DFT results

| formula | space group | functional | remark | maximum zone-center phonon frequency (no LO-TO splitting) [cm^-1] | experiment |
|---|---|---|---|---|---|
| Pb3CdSeTe3 | Cm | PET-OMat-S (machine-learned potential) | without LO-TO splitting | 122 | - |
| Au<sub>5</sub>NiSb | P4/mmm | PBEsol | without LO-TO splitting | 163 | - |
| AgCd<sub>6</sub>Sn | P4/mmm | PET-MAD-S 1.6 (machine-learned potential) | without LO-TO splitting | 128 | - |
| VZnCd<sub>2</sub>Al<sub>3</sub> | C2/m | SevenNet-l3i5 (machine-learned potential) | without LO-TO splitting | 357 | - |
| CoPtGa<sub>8</sub> | Cmmm | PET-OMat-S (machine-learned potential) | without LO-TO splitting | 239 | - |
| CrNb<sub>4</sub> | C2/m | MACE-MPA-0 (machine-learned potential) | without LO-TO splitting | 205 | - |
| Sc<sub>3</sub>GaO | Pmmm | MACE-MPA-0 (machine-learned potential) | without LO-TO splitting | 466 | - |
| V4SnC2Se | P-6m2 | SevenNet-0 (machine-learned potential) | without LO-TO splitting | 516 | - |
| Mn<sub>5</sub>PtCo<sub>6</sub> | Cmmm | MACE-MPA-0 (machine-learned potential) | without LO-TO splitting | 257 | - |
| Ag<sub>4</sub>Sn | C2/m | MACE-MPA-0 (machine-learned potential) | doubtful; without LO-TO splitting | 116 | - |
| MgAg<sub>2</sub>HfSe<sub>4</sub> | I-4 | PET-OMat-S (machine-learned potential) | without LO-TO splitting | 257 | - |
| LiHfCoGe | F-43m | HSE06 | without LO-TO splitting | 469 | - |
| FrRb<sub>2</sub>TaTe<sub>4</sub> | I-42m | PET-MAD-S 1.6 (machine-learned potential) | without LO-TO splitting | 212 | - |
| PtCo<sub>3</sub>Ni | R3m | PBEsol | without LO-TO splitting | 280 | - |
| Y<sub>3</sub>P<sub>2</sub>Bi | P-3m1 | PET-OMat-S (machine-learned potential) | without LO-TO splitting | 293 | - |
| alpha-cristobalite silica | - | PET-OMat-S (machine-learned potential) | without LO-TO splitting | 1176 | highest zone-centre phonon 1196 cm⁻¹ (powder, infrared spectroscopy) |
| MnRu<sub>2</sub>Al<sub>3</sub> | P4/mmm | r2SCAN | doubtful; without LO-TO splitting | 406 | - |
| YAuZn<sub>2</sub>Ge | I4mm | PET-OMat-S (machine-learned potential) | without LO-TO splitting | 216 | - |
| IrCo<sub>2</sub>PdGa<sub>4</sub> | R-3m | PBEsol | without LO-TO splitting | 209 | - |
| Ag2HfTeO6 | Fm-3m | PET-OMat-S+D3(BJ) (machine-learned potential) | without LO-TO splitting | 873 | - |
| Ga<sub>2</sub>Al<sub>4</sub>P<sub>3</sub>As<sub>3</sub> | P3m1 | GAM | without LO-TO splitting | 451 | - |
| Ta5Au3 | P4/mmm | r2SCAN | without LO-TO splitting | 185 | - |
| Ru4IrNiAl6 | P4mm | SevenNet-l3i5 (machine-learned potential) | without LO-TO splitting | 353 | - |
| CsNaLaRuO<sub>6</sub> | F-43m | MACE-MPA-0 (machine-learned potential) | without LO-TO splitting | 706 | - |
| HfTaRu2O8 | C2/m | MACE-MPA-0 (machine-learned potential) | without LO-TO splitting | 682 | - |
| Ru<sub>5</sub>CuGa<sub>4</sub> | P4/mmm | PET-OMat-S (machine-learned potential) | without LO-TO splitting | 232 | - |
| ordered Hf<sub>0.5</sub>Zr<sub>0.5</sub>GeAs | P4mm | PET-OMAD-S (machine-learned potential) | without LO-TO splitting | 228 | - |
| CsCl-type ZnY | - | PBEsol | without LO-TO splitting | 148 | - |
| Nb<sub>4</sub>PbC<sub>2</sub> | R-3m | PBEsol | without LO-TO splitting | 639 | - |
| ordered MoPtSe<sub>2.5</sub>Te<sub>1.5</sub> | P3m1 | rVV10 | without LO-TO splitting | 233 | - |
| FrKCuAuTe2 | P3m1 | PET-MAD-S 1.6 (machine-learned potential) | without LO-TO splitting | 143 | - |
| SrMgLiSi2 | P42/mmc | PBEsol | without LO-TO splitting | 412 | - |